DFT results

formula	symmetry	case	theory	computed band gap [eV]	experimental value
AuIrS2	R-3m, No. 166	-2% uniaxial deformation along [0001]	HSE06	2.2	-
SrCa2Al2As4	C2/m, No. 12	-	HSE06	0.9	-
SnSi8C	R3m, No. 160	-	r2SCAN	0.0	-
GaAl3N4	R-3m, No. 166	-3% (0001) biaxial strain, out-of-plane dimension fixed	WC	3.3	Al0.75Ga0.25N (alloy, wurtzite, P63mc): band gap = 5.25 eV (film, 300 K, deep-UV photoluminescence)